DFT results

HSE06 predicts that MgGa2GeN4 (I-42m) (temperature: 300) has a lattice contribution to the thermal conductivity at 300 K, maximum over all directions (Boltzmann transport, HSE06) of 93.93 W/(m K), a HSE06-BTE average κ$_{lat}$ at 300 K with no isotope scattering of 101.02 W/(m K), a 4ph share of the total scattering rate of heat-carrying phonons at 300 K (HSE06 phonon BTE) of 2.2 %, a phonon mean free path at which the normalized cumulative κ$_{L}$ reaches 0.5 (BTE with HSE06, T = 300 K) of 317.1 nm, an a-axis lattice thermal conductivity at 300 K (BTE, HSE06) of 92.41 W/(m K) and a b-axis lattice thermal conductivity at 300 K (HSE06, phonon BTE) of 92.41 W/(m K).

HSE06 predicts that the cesium potassium hafnium oxide Cs$_{3}$KHf$_{2}$O$_{6}$ (Pmc2$_{1}$) has a lattice contribution to the thermal conductivity at 300 K, maximum over all directions (Boltzmann transport, HSE06) of 1.47 W/(m K).

HSE06 predicts that Zn$_{2}$InPS$_{2}$ (Cmc2$_{1}$) (temperature: 300) has a lattice contribution to the thermal conductivity at 300 K, maximum over all directions (Boltzmann transport, HSE06) of 23.59 W/(m K), a HSE06-BTE average κ$_{lat}$ at 300 K with no isotope scattering of 23.63 W/(m K), a 4ph share of the total scattering rate of heat-carrying phonons at 300 K (HSE06 phonon BTE) of 18.0 %, a phonon mean free path at which the normalized cumulative κ$_{L}$ reaches 0.5 (BTE with HSE06, T = 300 K) of 406.5 nm, an a-axis lattice thermal conductivity at 300 K (BTE, HSE06) of 23.47 W/(m K) and a b-axis lattice thermal conductivity at 300 K (HSE06, phonon BTE) of 22.24 W/(m K).

HSE06 predicts that the cadmium gold tin sulfide CdAu$_{2}$SnS$_{4}$ (C2/m) (temperature: 300) has a lattice contribution to the thermal conductivity at 300 K, maximum over all directions (Boltzmann transport, HSE06) of 5.73 W/(m K), a HSE06-BTE average κ$_{lat}$ at 300 K with no isotope scattering of 3.74 W/(m K), a 4ph share of the total scattering rate of heat-carrying phonons at 300 K (HSE06 phonon BTE) of 18.6 %, a phonon mean free path at which the normalized cumulative κ$_{L}$ reaches 0.5 (BTE with HSE06, T = 300 K) of 85.0 nm, an a-axis lattice thermal conductivity at 300 K (BTE, HSE06) of 5.68 W/(m K) and a b-axis lattice thermal conductivity at 300 K (HSE06, phonon BTE) of 3.09 W/(m K).

HSE06 predicts that the potassium zinc gallium phosphide KZnGa$_{3}$P$_{4}$ (R3m) (temperature: 300) has a lattice contribution to the thermal conductivity at 300 K, maximum over all directions (Boltzmann transport, HSE06) of 13.10 W/(m K), a HSE06-BTE average κ$_{lat}$ at 300 K with no isotope scattering of 9.67 W/(m K), a 4ph share of the total scattering rate of heat-carrying phonons at 300 K (HSE06 phonon BTE) of 16.0 %, a phonon mean free path at which the normalized cumulative κ$_{L}$ reaches 0.5 (BTE with HSE06, T = 300 K) of 38.6 nm, an a-axis lattice thermal conductivity at 300 K (BTE, HSE06) of 13.10 W/(m K) and a b-axis lattice thermal conductivity at 300 K (HSE06, phonon BTE) of 13.10 W/(m K).

HSE06 gives the calcium rhodium oxide CaRh$_{2}$O$_{4}$ (Pnma) a lattice contribution to the thermal conductivity at 300 K, maximum over all directions (Boltzmann transport, HSE06) of 40.26 W/(m K).

HSE06 gives half-Heusler ScNiSb (F-43m) (temperature: 300) a lattice contribution to the thermal conductivity at 300 K, maximum over all directions (Boltzmann transport, HSE06) of 14.43 W/(m K), a HSE06-BTE average κ$_{lat}$ at 300 K with no isotope scattering of 14.94 W/(m K), a 4ph share of the total scattering rate of heat-carrying phonons at 300 K (HSE06 phonon BTE) of 4.0 %, a phonon mean free path at which the normalized cumulative κ$_{L}$ reaches 0.5 (BTE with HSE06, T = 300 K) of 43.6 nm, an a-axis lattice thermal conductivity at 300 K (BTE, HSE06) of 14.43 W/(m K) and a b-axis lattice thermal conductivity at 300 K (HSE06, phonon BTE) of 14.43 W/(m K). Experimentally, it has a thermal conductivity of 8.1 W/(m K) (295 K, measured total).

HSE06 gives the rubidium scandium sulfide RbScS$_{2}$ (R$\bar{3}$m) a lattice contribution to the thermal conductivity at 300 K, maximum over all directions (Boltzmann transport, HSE06) of 5.19 W/(m K).

HSE06 predicts that LiGa$_{2}$Al$_{4}$SnAs$_{7}$ (R3m) has a lattice contribution to the thermal conductivity at 300 K, maximum over all directions (Boltzmann transport, HSE06) of 22.72 W/(m K).

HSE06 predicts that the lanthanum gallium aluminum oxide La$_{2}$GaAlO$_{6}$ (P2$_{1}$/c) (temperature: 300) has a lattice contribution to the thermal conductivity at 300 K, maximum over all directions (Boltzmann transport, HSE06) of 5.10 W/(m K), a HSE06-BTE average κ$_{lat}$ at 300 K with no isotope scattering of 4.48 W/(m K), a 4ph share of the total scattering rate of heat-carrying phonons at 300 K (HSE06 phonon BTE) of 11.5 %, a phonon mean free path at which the normalized cumulative κ$_{L}$ reaches 0.5 (BTE with HSE06, T = 300 K) of 13.2 nm, an a-axis lattice thermal conductivity at 300 K (BTE, HSE06) of 4.74 W/(m K) and a b-axis lattice thermal conductivity at 300 K (HSE06, phonon BTE) of 3.86 W/(m K).

HSE06 predicts that Si$_{5}$C$_{2}$N$_{4}$ (P6$_{3}$cm) (temperature: 300, grain: 20) has a lattice contribution to the thermal conductivity at 300 K, maximum over all directions (Boltzmann transport, HSE06) of 202.14 W/(m K), a HSE06-BTE average κ$_{lat}$ at 300 K with no isotope scattering of 191.10 W/(m K), a 4ph share of the total scattering rate of heat-carrying phonons at 300 K (HSE06 phonon BTE) of 1.4 %, a phonon mean free path at which the normalized cumulative κ$_{L}$ reaches 0.5 (BTE with HSE06, T = 300 K) of 662.2 nm, an a-axis lattice thermal conductivity at 300 K (BTE, HSE06) of 174.00 W/(m K) and a b-axis lattice thermal conductivity at 300 K (HSE06, phonon BTE) of 174.00 W/(m K).

HSE06 gives the magnesium niobium oxide Mg$_{3}$Nb$_{6}$O$_{11}$ (P$\bar{3}$m1) a lattice contribution to the thermal conductivity at 300 K, maximum over all directions (Boltzmann transport, HSE06) of 20.92 W/(m K).

HSE06 gives La3GaO6 (Cmc21) (temperature: 300) a lattice contribution to the thermal conductivity at 300 K, maximum over all directions (Boltzmann transport, HSE06) of 3.34 W/(m K), a HSE06-BTE average κ$_{lat}$ at 300 K with no isotope scattering of 2.69 W/(m K), a 4ph share of the total scattering rate of heat-carrying phonons at 300 K (HSE06 phonon BTE) of 8.9 %, a phonon mean free path at which the normalized cumulative κ$_{L}$ reaches 0.5 (BTE with HSE06, T = 300 K) of 34.9 nm, an a-axis lattice thermal conductivity at 300 K (BTE, HSE06) of 2.65 W/(m K) and a b-axis lattice thermal conductivity at 300 K (HSE06, phonon BTE) of 2.09 W/(m K).

HSE06 gives ScAlN2 (Pmc21) a lattice contribution to the thermal conductivity at 300 K, maximum over all directions (Boltzmann transport, HSE06) of 61.50 W/(m K).

HSE06 gives calcite-type AlBO$_{3}$ (R$\bar{3}$c) (temperature: 300) a lattice contribution to the thermal conductivity at 300 K, maximum over all directions (Boltzmann transport, HSE06) of 42.95 W/(m K), a HSE06-BTE average κ$_{lat}$ at 300 K with no isotope scattering of 42.75 W/(m K), a 4ph share of the total scattering rate of heat-carrying phonons at 300 K (HSE06 phonon BTE) of 3.4 %, a phonon mean free path at which the normalized cumulative κ$_{L}$ reaches 0.5 (BTE with HSE06, T = 300 K) of 35.5 nm, an a-axis lattice thermal conductivity at 300 K (BTE, HSE06) of 42.95 W/(m K) and a b-axis lattice thermal conductivity at 300 K (HSE06, phonon BTE) of 42.95 W/(m K).

HSE06 gives rutile GeO$_{2}$ (temperature: 300) a lattice contribution to the thermal conductivity at 300 K, maximum over all directions (Boltzmann transport, HSE06) of 62.70 W/(m K), a HSE06-BTE average κ$_{lat}$ at 300 K with no isotope scattering of 48.86 W/(m K), a 4ph share of the total scattering rate of heat-carrying phonons at 300 K (HSE06 phonon BTE) of 3.0 %, a phonon mean free path at which the normalized cumulative κ$_{L}$ reaches 0.5 (BTE with HSE06, T = 300 K) of 63.0 nm, an a-axis lattice thermal conductivity at 300 K (BTE, HSE06) of 38.25 W/(m K) and a b-axis lattice thermal conductivity at 300 K (HSE06, phonon BTE) of 38.25 W/(m K). As measured, GeO2 (P42/mnm) has a thermal conductivity of 52.9 W/(m K) (film, 1100 nm, along c, 300 K, time-domain thermoreflectance).

HSE06 predicts that Ba$_{3}$Lu$_{2}$YInO$_{9}$ (R3) (temperature: 300) has a lattice contribution to the thermal conductivity at 300 K, maximum over all directions (Boltzmann transport, HSE06) of 1.90 W/(m K), a HSE06-BTE average κ$_{lat}$ at 300 K with no isotope scattering of 1.77 W/(m K), a 4ph share of the total scattering rate of heat-carrying phonons at 300 K (HSE06 phonon BTE) of 12.2 %, a phonon mean free path at which the normalized cumulative κ$_{L}$ reaches 0.5 (BTE with HSE06, T = 300 K) of 32.7 nm, an a-axis lattice thermal conductivity at 300 K (BTE, HSE06) of 1.71 W/(m K) and a b-axis lattice thermal conductivity at 300 K (HSE06, phonon BTE) of 1.71 W/(m K).

HSE06 predicts that delafossite CuRhO$_{2}$ (temperature: 300) has a lattice contribution to the thermal conductivity at 300 K, maximum over all directions (Boltzmann transport, HSE06) of 117.57 W/(m K), a HSE06-BTE average κ$_{lat}$ at 300 K with no isotope scattering of 116.04 W/(m K), a 4ph share of the total scattering rate of heat-carrying phonons at 300 K (HSE06 phonon BTE) of 12.5 %, a phonon mean free path at which the normalized cumulative κ$_{L}$ reaches 0.5 (BTE with HSE06, T = 300 K) of 153.6 nm, an a-axis lattice thermal conductivity at 300 K (BTE, HSE06) of 117.57 W/(m K) and a b-axis lattice thermal conductivity at 300 K (HSE06, phonon BTE) of 117.57 W/(m K).

HSE06 predicts that La$_{10}$Se$_{9}$S$_{10}$ (P$\bar{4}$) (temperature: 300) has a lattice contribution to the thermal conductivity at 300 K, maximum over all directions (Boltzmann transport, HSE06) of 1.93 W/(m K), a HSE06-BTE average κ$_{lat}$ at 300 K with no isotope scattering of 1.85 W/(m K), a 4ph share of the total scattering rate of heat-carrying phonons at 300 K (HSE06 phonon BTE) of 3.1 %, a phonon mean free path at which the normalized cumulative κ$_{L}$ reaches 0.5 (BTE with HSE06, T = 300 K) of 43.8 nm, an a-axis lattice thermal conductivity at 300 K (BTE, HSE06) of 1.79 W/(m K) and a b-axis lattice thermal conductivity at 300 K (HSE06, phonon BTE) of 1.79 W/(m K).

HSE06 predicts that TlBaLaSc2Se2S4 (Cc) (temperature: 300) has a lattice contribution to the thermal conductivity at 300 K, maximum over all directions (Boltzmann transport, HSE06) of 0.88 W/(m K), a HSE06-BTE average κ$_{lat}$ at 300 K with no isotope scattering of 0.64 W/(m K), a 4ph share of the total scattering rate of heat-carrying phonons at 300 K (HSE06 phonon BTE) of 12.0 %, a phonon mean free path at which the normalized cumulative κ$_{L}$ reaches 0.5 (BTE with HSE06, T = 300 K) of 13.3 nm, an a-axis lattice thermal conductivity at 300 K (BTE, HSE06) of 0.73 W/(m K) and a b-axis lattice thermal conductivity at 300 K (HSE06, phonon BTE) of 0.44 W/(m K).

HSE06 gives Mg12S23 (P3) (temperature: 300) a lattice contribution to the thermal conductivity at 300 K, maximum over all directions (Boltzmann transport, HSE06) of 1.78 W/(m K), a HSE06-BTE average κ$_{lat}$ at 300 K with no isotope scattering of 1.73 W/(m K), a 4ph share of the total scattering rate of heat-carrying phonons at 300 K (HSE06 phonon BTE) of 13.5 %, a phonon mean free path at which the normalized cumulative κ$_{L}$ reaches 0.5 (BTE with HSE06, T = 300 K) of 4.6 nm, an a-axis lattice thermal conductivity at 300 K (BTE, HSE06) of 1.78 W/(m K) and a b-axis lattice thermal conductivity at 300 K (HSE06, phonon BTE) of 1.78 W/(m K).

HSE06 predicts that K2ZnSnTe4 (I-42m) (temperature: 300) has a lattice contribution to the thermal conductivity at 300 K, maximum over all directions (Boltzmann transport, HSE06) of 1.95 W/(m K), a HSE06-BTE average κ$_{lat}$ at 300 K with no isotope scattering of 1.02 W/(m K), a 4ph share of the total scattering rate of heat-carrying phonons at 300 K (HSE06 phonon BTE) of 15.0 %, a phonon mean free path at which the normalized cumulative κ$_{L}$ reaches 0.5 (BTE with HSE06, T = 300 K) of 11.6 nm, an a-axis lattice thermal conductivity at 300 K (BTE, HSE06) of 0.53 W/(m K) and a b-axis lattice thermal conductivity at 300 K (HSE06, phonon BTE) of 0.53 W/(m K).

HSE06 gives RaNiO3 (P63/mmc) (temperature: 300) a lattice contribution to the thermal conductivity at 300 K, maximum over all directions (Boltzmann transport, HSE06) of 56.39 W/(m K), a HSE06-BTE average κ$_{lat}$ at 300 K with no isotope scattering of 21.79 W/(m K), a 4ph share of the total scattering rate of heat-carrying phonons at 300 K (HSE06 phonon BTE) of 15.7 %, a phonon mean free path at which the normalized cumulative κ$_{L}$ reaches 0.5 (BTE with HSE06, T = 300 K) of 32.5 nm, an a-axis lattice thermal conductivity at 300 K (BTE, HSE06) of 1.78 W/(m K) and a b-axis lattice thermal conductivity at 300 K (HSE06, phonon BTE) of 1.78 W/(m K).

HSE06 gives ThMgAsN (P3m1) a lattice contribution to the thermal conductivity at 300 K, maximum over all directions (Boltzmann transport, HSE06) of 11.57 W/(m K).

HSE06 gives AlGeO$_{3}$ (P$\bar{3}$1m) (temperature: 300) a lattice contribution to the thermal conductivity at 300 K, maximum over all directions (Boltzmann transport, HSE06) of 50.54 W/(m K), a HSE06-BTE average κ$_{lat}$ at 300 K with no isotope scattering of 46.64 W/(m K), a 4ph share of the total scattering rate of heat-carrying phonons at 300 K (HSE06 phonon BTE) of 1.8 %, a phonon mean free path at which the normalized cumulative κ$_{L}$ reaches 0.5 (BTE with HSE06, T = 300 K) of 217.6 nm, an a-axis lattice thermal conductivity at 300 K (BTE, HSE06) of 50.54 W/(m K) and a b-axis lattice thermal conductivity at 300 K (HSE06, phonon BTE) of 50.54 W/(m K).

HSE06 gives the indium gallium nitride InGa$_{3}$N$_{4}$ (Cm) a lattice contribution to the thermal conductivity at 300 K, maximum over all directions (Boltzmann transport, HSE06) of 99.38 W/(m K).

HSE06 gives the cesium barium antimonide CsBaSb (P6$_{3}$/mmc) (temperature: 300) a lattice contribution to the thermal conductivity at 300 K, maximum over all directions (Boltzmann transport, HSE06) of 0.67 W/(m K), a HSE06-BTE average κ$_{lat}$ at 300 K with no isotope scattering of 0.67 W/(m K), a 4ph share of the total scattering rate of heat-carrying phonons at 300 K (HSE06 phonon BTE) of 17.0 %, a phonon mean free path at which the normalized cumulative κ$_{L}$ reaches 0.5 (BTE with HSE06, T = 300 K) of 7.6 nm, an a-axis lattice thermal conductivity at 300 K (BTE, HSE06) of 0.67 W/(m K) and a b-axis lattice thermal conductivity at 300 K (HSE06, phonon BTE) of 0.67 W/(m K).